| compound | space group | system | theory | remark | result | experiment |
|---|---|---|---|---|---|---|
| Rb2CdGeSe4 | I-4 | - | DFT-PBEsol | - | cell volume per atom 31.5 Å3/atom | - |
| FeNb4Ta3 | #123 | ferromagnetic configuration | DFT-PBEsol | - | magnetic moment 0.06 μB per atom | - |
| CoTeO | P4/nmm | - | DFT-PBEsol | - | density ρ 6.535 g/cm3; nearest-neighbor distance averaged over all atoms 2.062 angstrom; lattice constant a 3.654 angstrom; lattice parameter c 7.711 angstrom; average nearest-neighbor distance at the 4-coordinate Co site 1.882 angstrom | - |
| AgCd2GaS4 | #31 | [001] axis strained uniaxially by -3.6% | PBEsol+D3(BJ) | - | hole effective mass (harmonic mean over directions) 0.413 m_e | - |
| ZnAs2F12 | P-1 | - | PET-MAD-S 1.6+D3(BJ) (machine-learned potential) | without LO-TO splitting | highest phonon wavenumber at q = 0 (without LO–TO splitting) 770 1/cm | - |
| B3N2VZr4 | #166 | - | DFT-r2SCAN | doubtful: it includes the strain energy of another functional's geometry | ΔE_f -1.12 eV/atom | - |
| C10H8BCl2N2 | #2 | - | PET-OMat-S+D3(BJ) (machine-learned potential) | - | cell volume per atom 11.0 Å3/atom | volume = 11.18 Å³/atom (100 K, diffraction) |
| OSSr | #44 | - | DSH | - | calculated electronic band gap 4.07 eV | - |
| CCr5Ge3 | #193 | [0001] axis strained uniaxially by -1.2% | DFT-r2SCAN | - | magnetic moment 0.78 μB per atom | - |
| monoclinic HNaO | - | - | SevenNet-0+D3(BJ) (machine-learned potential) | - | ΔE_f -1.44 eV/atom | HNaO (rhombic, Cmcm): formation enthalpy = -425 kJ/mol (298 K) |
| Al4ScY3 | #229 | - | DFT-PBEsol | - | cell volume per atom 21.7 Å3/atom | - |
| B3ReU | #194 | - | DFT-PBEsol | - | near-Fermi-level density of states (DOS, window half-width ≈ 0.2 eV) 0.694 states/eV per atom | - |